Simulation summary

Within TPSS, trigonal CoZnO₂ in P3m1 (under biaxial strain of +1.5% in the (0001) plane) (remark: not the ground state) is found to have a largest spin moment on one atom of 2.562 μB.
Within PBE, trigonal Mn₃S₂Te in P3m1 (in the unit cell of Cd₃S₂Te) is found to have a largest spin moment on one atom of 4.411 μB.
Within PBE+U, orthorhombic LiFeNO₄ in P2₁2₁2₁ is found to have a largest spin moment on one atom of 3.730 μB.
monoclinic NiAlF₅ in C2/m (under biaxial strain of -0.8% in the (001) plane) was studied in r2SCAN, where its largest spin moment on one atom equals 1.799 μB.
orthorhombic HfNb₂TiO₈ in Cmm2 was studied in r2SCAN, where its largest spin moment on one atom equals 0.464 μB.
Within PBEsol, tetragonal BaMn₂As₂ in I4/mmm ((001)-plane biaxial strain: +1%, cell clamped out of plane) is found to have a largest spin moment on one atom of 3.268 μB, an energy relative to the unstrained cell of 1.535 meV/atom and a mean in-plane stress, positive in tension of 1.266 GPa. In experiments on unstrained BaMn2As2 (ThCr2Si2 type, I4/mmm), the ordered moment is 3.9 μB (for Mn).
Eu9W4Pd in P63/mmc was studied in PBE+U, where its largest spin moment on one atom equals 6.910 μB.
CuSe2O5 in C2/c (+1.5% biaxial strain in the (010) plane, other dimensions held) was studied in rev-vdW-DF2 (remark: not the ground state), where its largest spin moment on one atom equals 0.569 μB, its energy relative to the unstrained cell equals 0.568 meV/atom and its mean in-plane stress, positive in tension equals 0.801 GPa. Measurements on CuSe2O5 (C2/c) find an ordered moment of 0.52 μB (for Cu, at 6 K, by neutron diffraction, on a single crystal).
Within PBE+U, tetragonal Sr₄Ti₂MnO₁₀ in I4/mmm is found to have a largest spin moment on one atom of 3.210 μB.
Within PBEsol, Co3TeO6 in R3 (remark: not the ground state) is found to have a largest spin moment on one atom of 2.478 μB. In experiments on it, the ordered moment is 2.87 μB (for Co, 1.5 K, neutron powder diffraction).
Within PBE, NiAs2O6 in P-31m is found to have a largest spin moment on one atom of 1.635 μB. When it is measured, the ordered moment is 2.11 μB (for Ni, neutron powder diffraction).
MnCo3PbGa3 in R3 (+2% biaxial strain in the (0001) plane, other dimensions held) was studied in PBEsol, where its largest spin moment on one atom equals 3.099 μB, its energy relative to the unstrained cell equals 8.742 meV/atom and its mean in-plane stress, positive in tension equals 4.814 GPa.
Within PBE, cubic Cr₈Fe₁₅C₆ in Fm3̄m is found to have a largest spin moment on one atom of 1.990 μB.
cubic TlMnF₃ in Pm3̄m (ε_[001] = +2.25%, uniaxial) was studied in r2SCANh, where its largest spin moment on one atom equals 4.613 μB. In the lab, unstrained TlMnF3 (cubic perovskite, Pm-3m) shows an ordered moment of 4.9 μB (for Mn, 4.2 K, neutron diffraction).
trigonal Ba₂TiCrO₆ in P3m1 was studied in r2SCAN, where its largest spin moment on one atom equals 2.420 μB.
triclinic LiMnO₂ in P1̄ (under biaxial strain of -4.5% in the (001) plane) was studied in PBE+U, where its largest spin moment on one atom equals 3.252 μB. As measured, unstrained LiMnO2 (Pmmn) has an ordered moment of 3.69 μB (for Mn, 11 K, neutron powder diffraction).
Within PBE+U, Rb2K2Co3O5 in P-1 is found to have a largest spin moment on one atom of 2.610 μB.
Within PBEsol+U, hexagonal perovskite RbNiCl₃ is found to have a largest spin moment on one atom of 1.637 μB. Measurements on it find an ordered moment of 1.2 μB (for Ni, neutron diffraction).
Within WC, tetragonal K₂CuCl₄ in P4/mmm (remark: not the ground state) is found to have a largest spin moment on one atom of 0.480 μB.
Within PBE+U, orthorhombic Tl₂NiSi₂O₆ in Fdd2 is found to have a largest spin moment on one atom of 1.800 μB.
Within PBEsol, tetragonal HoAgTe₂ in I4₁/amd is found to have a largest spin moment on one atom of 3.606 μB.
Within r2SCAN, Gd2O2S in I4/mmm is found to have a largest spin moment on one atom of 6.753 μB. When Gd2O2S (P-3m1) is measured, the ordered moment is 6.78 μB (powder, for Gd, 1.8 K, magnetisation plateau above 12 T).
orthorhombic KMnVF₆ in Imma was studied in PBE+U, where its largest spin moment on one atom equals 4.670 μB.
Within LAK, A-Nd₂O₃ (under biaxial strain of +1.5% in the (0001) plane) is found to have a largest spin moment on one atom of 2.720 μB. As measured, unstrained Nd2O3 (trigonal A-type, P-3m1) has an ordered moment of 1.87 μB (ceramic, for Nd, 0.28 K, neutron powder diffraction).
LiCrSi₂O₆ pyroxene in C2/c (AFM, alternating (001) planes) was studied in AM05, where its largest spin moment on one atom equals 2.670 μB. As measured, LiCrSi2O6 (monoclinic pyroxene, low-temperature, P21/c) has an ordered moment of 2.06 μB (powder, for Cr, neutron diffraction).
Within r2SCAN, orthorhombic CrNbO₄ in Cmmm (AFM, alternating (001) planes) is found to have a largest spin moment on one atom of 2.397 μB.
Within r2SCAN, monoclinic Ba₃NiSi₂O₈ in C2/c is found to have a largest spin moment on one atom of 1.740 μB.
Within PW91, Gd2O3 in P-3m1 (on the lattice of La2O3) is found to have a largest spin moment on one atom of 6.910 μB.
Within AM05, cubic Mo₄AlS₈ in F4̄3m (under an applied pressure of 1.5 GPa) (remark: doubtful: the smearing may have much effect on the result) is found to have a largest spin moment on one atom of 0.019 μB.
Within r2SCAN, cubic Pb₂FeTaO₆ in Fm3̄m (+3% [111] uniaxial strain, lateral dimensions fixed) (remark: not the ground state) is found to have a largest spin moment on one atom of 3.983 μB, an energy relative to the unstrained cell of 10.46 meV/atom and a uniaxial stress, positive in tension of 8.319 GPa. Experimentally, unstrained Pb2FeTaO6 (alloy, R3m) has an ordered moment of 3.08 μB (for Fe, 10 K, neutron powder diffraction).
Within PBEsol, MnSiN2 in Cm (-3% uniaxial strain along [001]) is found to have a largest spin moment on one atom of 1.850 μB, an energy relative to the unstrained cell of 13.34 meV/atom and a uniaxial stress, positive in tension of -15.02 GPa.
Within r2SCAN, CoBiO4 in Imma is found to have a largest spin moment on one atom of 0.000 μB.